Calculated properties

- Bi2MgO5 (space group Pbca): DFT-r2SCAN formation energy -1.5 eV per atom
- Cu2B2SeS3 (space group C2): DFT-r2SCAN formation energy -0.4 eV per atom
- MoGaB (space group Cmcm): DFT-r2SCAN formation energy -0.3 eV per atom
- SnGeTe2 (space group P2_1/c): DFT-r2SCAN formation energy -0.1 eV per atom
- MnFe6Co4Al (space group Pmm2): DFT-r2SCAN formation energy -0.2 eV per atom
- KSrSiTe3 (space group Cmce): DFT-r2SCAN formation energy -1.1 eV per atom
- Cs8Fe8SnGe15O48 (space group P1): r²SCAN+U formation energy -1.9 eV per atom
- SbPSeS2 (space group P2_1/c): r²SCAN+D4 formation energy -0.2 eV per atom
- β-germanium nitride (space group P6_3/m): DFT-HSE06 formation energy -0.1 eV per atom [experiment: Ge3N4 (phase not stated): formation enthalpy -15.7 kcal/mol, or -0.0973 eV/atom (298 K)]
- K3Cu3Nb2O2Te6 (space group I2_13): DFT-r2SCAN formation energy -1.0 eV per atom
- Ca3C3Se (space group P-6m2): B3LYP formation energy -0.8 eV per atom
- CdZnO2 (space group Pmc2_1): DFT-HSE06 formation energy -1.3 eV per atom
- ZnSc2Se4 (space group Pnma): r²SCAN+rVV10 formation energy -1.6 eV per atom
- BaRu2As2 (space group Fddd): DFT-r2SCAN formation energy -0.7 eV per atom
- Mg3Hf4Co4Cu3Sb7 (space group Imm2): DFT-r2SCAN formation energy -0.5 eV per atom
- FeB2 (iron diboride) (space group P6_3/mmc): DFT-r2SCAN formation energy -0.1 eV per atom
- MnFe3 (space group P4/mmm): DFT-r2SCAN formation energy 0.1 eV per atom
- MgBeSn2P4 (space group I-4): r²SCANh formation energy -0.3 eV per atom
- BaLa2Sb2 (space group P4/mbm): DFT-r2SCAN formation energy -1.2 eV per atom
- RaSn2O5 (space group Cmce): DFT-HSE06 formation energy -1.9 eV per atom
- Er6AuAl5O18 (space group P2_1): r²SCAN0 formation energy -3.4 eV per atom
- BaSrBiInS5 (space group Cmc2_1): r²SCAN+rVV10 formation energy -1.5 eV per atom
- CuMoO4 (space group C2/c): r²SCAN+U formation energy -1.5 eV per atom [experiment: CuMoO4 (P-1): formation enthalpy -225 kcal/mol (298 K)]
- Co21Ge2B6 (space group Fm-3m): DFT-r2SCAN formation energy -0.1 eV per atom
- Hf4NbC4N (space group Imm2): DFT-r2SCAN formation energy -1.2 eV per atom
- La4ScAu2Bi (space group I4/mcm): r²SCAN+rVV10 formation energy -0.8 eV per atom
- BaBiO3 (barium bismuthate) (space group P-1): DFT-PBEsol formation energy -1.8 eV per atom
- Gd4Sb3 (space group I-43d): r²SCAN+rVV10 formation energy -1.2 eV per atom [experiment: formation enthalpy -1.202 eV/atom (powder, 300 K, calorimetry)]
- Mg3Zn5Mo8O31(O2) (space group Pm): DFT-r2SCAN formation energy -2.1 eV per atom
- Li6Ag4Cd2In7AsS20 (space group I-4): r²SCAN+rVV10 formation energy -0.8 eV per atom
- Cd3ZnTe4 (space group Pmn2_1): r²SCAN+rVV10 formation energy -0.5 eV per atom
- Ti3Nb2WO14 (space group P2_1/m): r²SCAN+rVV10 formation energy -3.0 eV per atom